DFT results

Crystal & Symmetry & Case & Functional & Remark & Result & experiment \\
\hline
Sc$_{2}$AlN$_{3}$ & I4/mmm & +2.4% equibiaxial strain in (110) & PET-OMat-S+D3(BJ) (machine-learned potential) & without LO-TO splitting & maximum zone-center phonon frequency (no LO-TO splitting) 683 cm^-1 & - \\
SnSb2Te4 & - & sheet, -1% biaxial strain in its plane & MACE-MPA-0 (machine-learned potential) & - & E(ε) − E(0) 1.190 meV atom⁻¹; average in-plane stress σ$_{2D}$ (+ tensile, − compressive) -0.811 N/m & - \\
ordered Mg$_{0.2}$Zn$_{0.8}$S & R3m & (0001) in-plane biaxial strain of +1.5%, no out-of-plane cell relaxation & DFT (PBE) & - & ⟨d$_{NN}$⟩ 2.383 Å; shortest Mg nearest-neighbour distance 2.435 Å; d$_{max}$ from Mg to its first coordination shell 2.485 Å & - \\
NbW$_{3}$S$_{8}$ & - & sheet, -1.2% uniaxial strain along the shortest lattice vector & DFT (PBEsol) & - & resulting in-plane strain in the transverse direction 0.273 % & - \\
Li2TaNbO6 & C2 & -2.25% biaxial strain in the (001) plane, other dimensions held & MACE-MPA-0 (machine-learned potential) & - & E(ε) − E(0) 9.862 meV atom⁻¹; half-trace of the in-plane stress tensor (compression negative) -5.809 GPa & - \\
VMoCo$_{2}$Si$_{2}$ & Pmn2$_{1}$ & -1.5% equibiaxial strain in (001) & DFT (PBEsol) & - & DOS near E$_{F}$ (about ±0.4 eV) 0.724 states/eV per atom; half-trace of the in-plane stress tensor (compression negative) -6.815 GPa & - \\
Al$_{12}$As$_{9}$SbP$_{2}$ & Pm & (010) in-plane biaxial strain of +2.4%, no out-of-plane cell relaxation & DFT (PBE) & - & ⟨d$_{NN}$⟩ 2.490 Å; shortest P nearest-neighbour distance 2.447 Å; d$_{max}$ from P to its first coordination shell 2.458 Å & - \\
ordered FeS$_{0.5}$Se$_{0.5}$ & P$\bar{6}$m2 & - & DFT (PBEsol) & - & a-axis length 3.363 Å; cell parameter along the c axis 5.176 Å; crystallographic density D$_{x}$ 7.294 g/cc; ⟨d$_{NN}$⟩ 2.305 Å; shortest S nearest-neighbour distance 2.275 Å; d$_{max}$ from S to its first coordination shell 2.275 Å & - \\
w-BN & P6$_{3}$mc & uniaxially strained by -1% along [0001] & vdW-DF-cx & - & V/N 5.9 Å3/atom & unstrained BN (F-43m): volume = 5.91 Å³/atom (diffraction) \\
VMo$_{2}$NbO$_{8}$ & Pmmm & at 6 GPa & DFT (PBEsol) & doubtful & V/N 10.5 Å3/atom & - \\
CdGeN$_{2}$ & R3m & (0001) in-plane biaxial strain of +2%, no out-of-plane cell relaxation & DFT (PBE) & - & ⟨d$_{NN}$⟩ 1.966 Å; shortest N nearest-neighbour distance 1.783 Å; d$_{max}$ from N to its first coordination shell 2.338 Å & - \\
σ-Ni2P2O7 & P21/c & -2% biaxial strain in the (001) plane & DFT (PBEsol) & not the ground state & net magnetization 0.36 Bohr magnetons per atom & - \\
ordered Sn$_{0.75}$Si$_{0.25}$C & P$\bar{4}$3m & -0.75% equibiaxial strain in (001) & DFT (PBEsol) & - & crystallographic density D$_{x}$ 6.315 g/cc; ⟨d$_{NN}$⟩ 2.012 Å; shortest Si nearest-neighbour distance 1.922 Å; d$_{max}$ from Si to its first coordination shell 1.922 Å; strain component in the direction normal to (001) 0.664 % & - \\
ordered Zr$_{0.5}$Ti$_{0.5}$Se$_{2}$ & Pmmn & - & SevenNet-0 (machine-learned potential) & doubtful: it relaxed to a cell whose proportions differ from the given one's by over 8% & V/N 29.4 Å3/atom & Zr0.5Ti0.5Se2 (P2/m): volume = 23.13 Å³/atom (diffraction) \\
Ba$_{2}$SrTi$_{3}$O$_{9}$ & Cmmm & at 12 GPa & PBE+U & - & theoretical minimum direct band gap 2.519 eV & - \\
tetragonal BaTiO$_{3}$ & P4mm & - & WC & doubtful & hole conductivity effective mass (directional harmonic mean) 1.256 m0 & - \\